crystal, space group, system, experiment, method, remark, result
LaPdZnGe2, I-4m2, -, -, vdW-DF-cx, -, mean density of states in a window of roughly ±0.4 eV centred on EF 0.266 states/eV per atom
Pt7Cu5, Pmm2, "neutral copper-site vacancy (V_Cu) (next to 6 Cu and 6 Pt), 36-site supercell", -, LDA, -, mean density of states in a window of roughly ±0.4 eV centred on EF 0.800 states/eV per atom
Sr5InAl8, R-3m, -, -, HSE12, -, mean density of states in a window of roughly ±0.4 eV centred on EF 0.338 states/eV per atom
Mg4PdBi, C2/c, "neutral Mg vacancy (4-fold site), 24-atom cell", -, HSE, -, mean density of states in a window of roughly ±0.4 eV centred on EF 0.291 states/eV per atom
Y4AsSb3, Cmmm, -, -, LDA, -, mean density of states in a window of roughly ±0.4 eV centred on EF 0.162 states/eV per atom
Nb3S4, P6_3/m, "tellurium replacing sulfur (Te_S) (6-fold site), 1 of 16 replaced", -, BEEF-vdW, -, mean density of states in a window of roughly ±0.4 eV centred on EF 0.469 states/eV per atom
GaAlSb2, C222, "tellurium replacing antimony (Te_Sb), dopant: Te, 16.7%", -, N12, -, mean density of states in a window of roughly ±0.4 eV centred on EF 0.385 states/eV per atom
HfPdIn, P31m, "mercury replacing indium (Hg_In), 1 of 9 replaced", -, OFR2, -, mean density of states in a window of roughly ±0.4 eV centred on EF 0.476 states/eV per atom
ZrTi6Si4, R-3m, -, -, OFR2, -, mean density of states in a window of roughly ±0.4 eV centred on EF 0.954 states/eV per atom
TiNbV, P4/nmm, "neutral niobium-site vacancy (v_Nb), 24-site supercell", -, GGA-PBEsol, -, mean density of states in a window of roughly ±0.4 eV centred on EF 1.454 states/eV per atom
Zr3PtN, Cmcm, "neutral zirconium-site vacancy (V_Zr) (15-fold site), 30-site supercell", -, HSE03, -, mean density of states in a window of roughly ±0.4 eV centred on EF 0.512 states/eV per atom
CdCuSi2P4, I-4, -, -, LDA, -, mean density of states in a window of roughly ±0.4 eV centred on EF 0.442 states/eV per atom; mixing energy relative to CuSiP2 and CdSiP2 in the I-42d structure 32.90 meV/atom
Zr6RuIn, R-3, "neutral ruthenium-site vacancy (V_Ru), 32-site supercell", -, r²SCAN, -, mean density of states in a window of roughly ±0.4 eV centred on EF 0.952 states/eV per atom
HfZr3Se4Te4, Cm, "Sb substituting for Te (site 4 of 4), 12.5% Sb", -, optB88-vdW, -, mean density of states in a window of roughly ±0.4 eV centred on EF 0.291 states/eV per atom
V2CrCo, P4/mmm, -, -, r2SCAN+rVV10, doubtful, mean density of states in a window of roughly ±0.4 eV centred on EF 0.762 states/eV per atom; spin polarization ratio near the Fermi energy 60.82 %; maximum atom-resolved spin moment 1.259 Bohr magnetons
L12-ordered Au3Cu, -, "cadmium replacing copper (Cd_Cu), 1 of 8 replaced", -, HISS, -, mean density of states in a window of roughly ±0.4 eV centred on EF 0.236 states/eV per atom
TiTa2NbC4, P4/mmm, "neutral C vacancy (next to 1 Nb, 4 Ta and 1 Ti), 32-atom cell", -, rMS-RPBEl, -, mean density of states in a window of roughly ±0.4 eV centred on EF 0.327 states/eV per atom
Ni2AuSn, I4/mmm, "lead replacing tin (Pb_Sn), 1 of 8 replaced", -, r²SCAN, -, mean density of states in a window of roughly ±0.4 eV centred on EF 0.549 states/eV per atom
Sr2IrN2, I4/mmm, "neutral nitrogen-site vacancy (V_N), 25-site supercell", -, vdW-DF2, -, mean density of states in a window of roughly ±0.4 eV centred on EF 0.719 states/eV per atom
SrLa5Au6, C2/m, -, -, WC, -, mean density of states in a window of roughly ±0.4 eV centred on EF 0.843 states/eV per atom
rock salt niobium monocarbide, -, -, -, r²SCAN, -, mean density of states in a window of roughly ±0.4 eV centred on EF 0.354 states/eV per atom
AgSnBi, F-43m, -, -, vdW-DF3-opt2, -, mean density of states in a window of roughly ±0.4 eV centred on EF 0.398 states/eV per atom
AlB2-type chromium diboride, -, -, "ordered moment 0.5 μB (for Cr, in a cycloidal order, by neutron scattering, on a very thin sample)", r2SCAN+SOC, -, mean density of states in a window of roughly ±0.4 eV centred on EF 0.398 states/eV per atom; maximum atom-resolved spin moment 2.159 Bohr magnetons; largest absolute orbital contribution to an atom's magnetic moment 0.010 Bohr magnetons
Zr6MnBi2, P-62m, -, -, GGA-PBEsol, -, mean density of states in a window of roughly ±0.4 eV centred on EF 0.945 states/eV per atom; spin polarization ratio near the Fermi energy -0.19 %; maximum atom-resolved spin moment 0.941 Bohr magnetons
Pt5Se6Te4, P-1, "phosphorus replacing selenium (P_Se) (site 2 of 3), 1 of 12 replaced", -, BEEF-vdW, -, mean density of states in a window of roughly ±0.4 eV centred on EF 0.339 states/eV per atom
NbW3S3Se5, P3m1, "phosphorus replacing sulfur (P_S) (site 1 of 3), 1 of 9 replaced", -, HSE06+D3(BJ), -, mean density of states in a window of roughly ±0.4 eV centred on EF 0.261 states/eV per atom
tetratitanium heptoxide (Ti4O7), P-1, -, -, GGA-PBEsol, -, mean density of states in a window of roughly ±0.4 eV centred on EF 0.599 states/eV per atom; spin polarization ratio near the Fermi energy 11.21 %; maximum atom-resolved spin moment 0.165 Bohr magnetons
γ′-trinickel aluminide, -, "indium replacing aluminum (In_Al), dopant: In, 25%", -, GGA-PBEsol, -, mean density of states in a window of roughly ±0.4 eV centred on EF 1.007 states/eV per atom; spin polarization ratio near the Fermi energy -24.93 %; M_tot per cell 2.689 Bohr magnetons; maximum atom-resolved spin moment 0.244 Bohr magnetons
MoSi2-type Au2Al, -, "nickel replacing aluminum (Ni_Al), 1 of 9 replaced", -, r²SCAN, -, mean density of states in a window of roughly ±0.4 eV centred on EF 0.303 states/eV per atom
Mo2GaC MAX phase, P63/mmc, "Zn substituting for Ga, 1 in 8", -, AM05, -, mean density of states in a window of roughly ±0.4 eV centred on EF 0.580 states/eV per atom
Hf2MoPt, Fm-3m, -, -, r²SCAN, -, mean density of states in a window of roughly ±0.4 eV centred on EF 0.369 states/eV per atom
ScHfMo4, F-43m, "neutral molybdenum-on-hafnium antisite (Mo_Hf), 24-site supercell", -, LDA, -, mean density of states in a window of roughly ±0.4 eV centred on EF 0.730 states/eV per atom